PET-OMAD-S+D3(BJ) (machine-learned potential) predicts that Sb4Se3Te3 (C2/m, monoclinic) has a cell volume per atom of 27.2 Å³ per atom.
PBE predicts that In2TeS (Pmn21) has an orientationally averaged effective hole mass (harmonic average) of 0.691 m_0, a G_VRH of 11.72 GPa, a modulus of elasticity (Hill average) of 27.95 GPa, an isotropic Poisson ratio (VRH) of 0.192 and a longitudinal wave velocity of the polycrystalline aggregate of 2.422 km/s.
LDA predicts that a substitutional Sb impurity at the Sn site in Si3Ge2Sn (P3m1, trigonal) (1/4 substitution) has a density of electronic states g(E) within roughly 0.4 eV on either side of the Fermi level of 0.157 states/eV per atom.
BLYP gives a (1 0 1) slab of Mn2B (dimanganese boride) (I4/mcm, tetragonal) (6.4 Å thick film) (remark: doubtful: it includes the strain energy of another functional's geometry) a surface energy γ of 2.87 J m-2.
vdW-DF2 predicts that Mg2PdAg (P4/mmm, tetragonal) has a density of electronic states g(E) within roughly 0.4 eV on either side of the Fermi level of 0.338 states/eV per atom.
r2SCAN gives neutral Ti on the Al site in Ti3AlN4 (P-43m, cubic) (simulation box of 32 atoms) a density of electronic states g(E) within roughly 0.4 eV on either side of the Fermi level of 0.444 states/eV per atom.
PET-MAD-S 1.6 (machine-learned potential) predicts that the PdSeS (1 0 0) surface (Pca21, orthorhombic) (8.8 Å thick film) has a surface energy γ of 0.68 J m-2.
PBEsol predicts that Hf3Si3N8 (C2, monoclinic) has a mean Hf–neighbor distance (4 nearest neighbors) of 2.073 angstrom.
PBE gives CoPd (P3m1, trigonal) a density of electronic states g(E) within roughly 0.4 eV on either side of the Fermi level of 1.018 states/eV per atom, an electron spin polarization in an energy window around EF of -64.57 % and a largest atomic spin magnetic moment of 1.990 μB. When CoPd (phase not stated) is measured, the ordered moment is 2 μB (for Co, neutron diffraction).
PBEsol gives BaTiO3 (Amm2) a unit-cell edge length a of 3.961 angstrom, a b lattice parameter of 5.684 angstrom and a unit-cell parameter c of 5.706 angstrom. In experiments on it, a = 3.983, b = 5.675, c = 5.695 Å (diffraction, on the paper's own axes).
LDA gives Sc4As3P (Pm-3m, cubic) a vt (polycrystal) of 3.637 km/s and a Debye temperature from elastic wave velocities of 451.2 K.
LDA gives a two-dimensional crystal of InTe (indium(II) telluride) an electron affinity of 3.93 eV.
PBEsol predicts that a sheet of Sb2Se3 has an electron affinity of 4.93 eV.
PBEsol predicts that Mo substituting for W in TiWCS (P-6m2) (1 in 8) has a density of electronic states g(E) within roughly 0.4 eV on either side of the Fermi level of 0.439 states/eV per atom.
MACE-MPA-0 (machine-learned potential) predicts that the neutral Hf vacancy (site 2 of 2) in Hf4TiN5 (R-3m, rhombohedral) (30-atom host supercell, chemical potentials taken from the elemental phases) has a formation enthalpy of 2.43 eV.
r2SCAN+rVV10 gives a substitutional Si impurity at the In site in HgInGaTe4 (I-4, tetragonal) (1/5 substitution) (remark: doubtful: it includes the strain energy of another functional's geometry) a ΔE_sub of 1.71 eV.
PBE gives the CoCu (11-20) surface (P-6m2, hexagonal) (8.6 Å thick film) a work function of 3.91 eV.
HSE06@PBE gives a two-dimensional crystal of SnGeBi4Te8 (Cm, monoclinic) (1-layer) a calculated minimum direct band gap of 0.783 eV.
PBEsol predicts that the Ti2CrN3 (10-10) surface (P-3m1, trigonal) (5.1 Å thick film) has an average nearest-neighbor distance of 1.892 angstrom, a film thickness measured between the outermost atomic centers of 4.129 angstrom and a shortest interatomic distance d_min of 1.777 angstrom.
PBEsol+D3(BJ) gives a substitutional Hg impurity at the Ga site in In3GaSe3S (P3m1, trigonal) (-1.6% biaxial strain in the (0001) plane (indexed on the ordered cell), 1 in 4) (remark: doubtful) a net spin magnetic moment per cell of 0.000 μB and a largest atomic spin magnetic moment of 0.000 μB.
PBE gives a (10-11) slab of hexagonal diamond (carbon) (slab thickness 4.8 Å, H-passivated) a surface energy referenced to the bulk and molecular H2 of -0.949 J m-2.
HSE06@PBE predicts that a (10-10) slab of NaInO2 (sodium indate) (R-3m, rhombohedral) (5.7 Å thick film) has a calculated minimum direct band gap of 2.090 eV. In experiments on bulk NaInO2 (R-3m), the band gap is 3.9 eV (powder).
MS2 gives a substitutional Al impurity at the Pb site in a sheet of PbSb2Te4 (1/4 substitution) (remark: doubtful: the moment doesn't fit the electron count, so bands are partly filled on this k-mesh) a net spin magnetic moment per cell of 0.802 μB and a largest atomic spin magnetic moment of 0.094 μB.
optB88-vdW gives the neutral Zr vacancy (site 1 of 3) in Hf2Zr3CN4 (Cm, monoclinic) (30-atom host supercell, chemical potentials taken from the elemental phases) (remark: doubtful: it includes the strain energy of another functional's geometry) a formation enthalpy of 5.37 eV.